compound	space group	case	method	remark	result	expt.
Cl5FTiZr	I4mm	-	r2SCAN	not the ground state; doubtful: the result may have an error that comes from the set-up or the analysis	highest zone-center phonon frequency of the computed cell 406.8 cm⁻¹	-
Cd2Ga2S5	P-3m1	-	BEEF-vdW	doubtful	m_h* (harmonic average over directions) 0.910 m0	-
HfVW2	F-43m	-	LDA	-	V/N 15.6 Å3/atom	-
PtS4Sn	Imma	-	HSE06	-	calculated E_gap 1.64 eV	-
In4NAs3	Amm2	-0.75% biaxial strain in the (001) plane	MACE-MPA-0 (machine-learned potential)	-	lowest q = 0 optical phonon frequency ν_opt (minus sign if imaginary) 42.58 cm⁻¹	-
S3SeSr5Te	Cm	-	SevenNet-0 (machine-learned potential)	-	arithmetic mean of the Voigt and Reuss shear moduli 22.27 GPa; Young's modulus (Voigt–Reuss–Hill average) 56.70 GPa; highest zone-center phonon frequency of the computed cell 206.5 cm⁻¹; excess enthalpy over a mechanical mixture of C2/m Sr5S4Se and C2/m Sr5Te4Se 23.09 meV per atom; Poisson's ratio (Voigt–Reuss–Hill average) 0.273; longitudinal wave velocity of the polycrystalline aggregate 4.213 km/s	-
Br4CsCu2Li	I222	-	vdW-DF3-opt1	-	formation enthalpy -1.17 eV atom⁻¹	-
K3NbO9Ta2	Cmmm	-	PBEsol	-	Debye temperature Θ_D from the average sound velocity 634.5 K	-
Ge2Y3	R-3m	-	r2SCAN+rVV10	-	formation enthalpy -0.64 eV atom⁻¹	-
Cs2Mg2PBi	P4mm	-	r2SCAN+D4	-	m_h* (harmonic average over directions) 0.553 m0	-
HfHgS2	R-3m	-	PBE0	-	V/N 30.1 Å3/atom	-
Cl4I2InNa3	P-1	-	r2SCAN+D3(BJ)-ATM	-	V/N 28.8 Å3/atom	-
Rh10ScZr	C2/m	-	r2SCAN	-	density of states within about 0.4 eV of the Fermi energy 1.075 states/eV per atom	-
Ca2S4Sn	Pbam	-	r2SCAN+D3(BJ)-ATM	-	calculated E_gap 1.12 eV	Ca2S4Sn (orthorhombic): band gap = 2.32 eV
Cd2MgZnS2Se2	Pm	-	PET-OMAD-S (machine-learned potential)	-	V/N 24.4 Å3/atom	-
D019 GaTi3	P63/mmc	-	r2SCAN	-	unit-cell parameter a 5.685 angstrom; lattice parameter c 4.619 angstrom; volumetric mass density 5.480 g/cc; nearest-neighbor distance averaged over all atoms 2.784 angstrom	a = 5.76 Å (D0_19 (Ni3Sn type))
InGa3P2Bi2	Amm2	-	GAM	-	calculated E_gap 0.00 eV	-
Ag2CoInPd	P3m1	(0001) in-plane biaxial strain of +0.8%	TASK	-	magnetic moment per atom 0.44 μB per atom	-
Al3As3GaP	Amm2	-	r2SCAN	-	calculated direct gap E_g,dir 1.601 eV	-
ordered Sc0.5Al0.5N	Pmc21	-	DD-r2SCANH	-	calculated direct gap E_g,dir 3.796 eV	-
AlAsInP	P-4m2	-	PET-OMAD-S (machine-learned potential)	-	V/N 24.0 Å3/atom	-
chalcopyrite As2MgSi	-	(100) in-plane biaxial strain of -0.8%	HSE06	-	calculated E_gap 1.79 eV	unstrained As2MgSi (I-42d): band gap = 1.83 eV
AsB4N2P	Pm	-	rSCAN	-	V/N 9.1 Å3/atom	-
antiperovskite Sr3NSb	Pm-3m	-	r2SCAN	-	unit-cell parameter a 5.194 angstrom; volumetric mass density 4.723 g/cc; nearest-neighbor distance averaged over all atoms 2.812 angstrom; Sr–neighbour distance averaged over the 2 closest atoms 2.597 angstrom	a = 5.173 Å (cubic antiperovskite)
RbAuSe	Cmcm	-	r2SCAN	-	formation enthalpy -0.87 eV atom⁻¹	-
AsCHfTi	P63mc	-	r2SCAN	-	formation enthalpy -1.07 eV atom⁻¹	-
O4SiZr	P63mc	-	MACE-MPA-0 (machine-learned potential)	without LO-TO splitting	highest-frequency Γ mode without LO–TO splitting 980 cm⁻¹	O4SiZr (zircon, tetragonal, I41/amd): highest zone-centre phonon = 1008 cm⁻¹ (Raman spectroscopy)
delafossite CuGaO2	R-3m	[0001] axis strained by +1.6%, remaining dimensions unchanged	HISS	-	calculated E_gap 3.24 eV	unstrained CuGaO2 (R-3m): band gap = 2.55 eV (powder, optical absorption)
Be2Cd3SSe4	Imm2	-	r2SCAN	-	calculated E_gap 1.82 eV	-
InSb-IV	Cmcm	uniaxial [100] strain of -1.2%	r2SCAN	doubtful: it relaxed to a cell whose proportions differ from the given one's by over 8%; without LO-TO splitting	highest-frequency Γ mode without LO–TO splitting 157 cm⁻¹	unstrained InSb (zinc blende, F-43m): highest zone-centre phonon = 180 cm⁻¹ (Raman spectroscopy)
SrO2	Cmcm	-	LDA+SOC	without LO-TO splitting	highest-frequency Γ mode without LO–TO splitting 934 cm⁻¹	SrO2 (I4/mmm): highest zone-centre phonon = 865 cm⁻¹ (powder, Raman)
Co4IrSc	F-43m	-	r2SCAN-L	-	magnetic moment per atom 1.14 μB per atom	-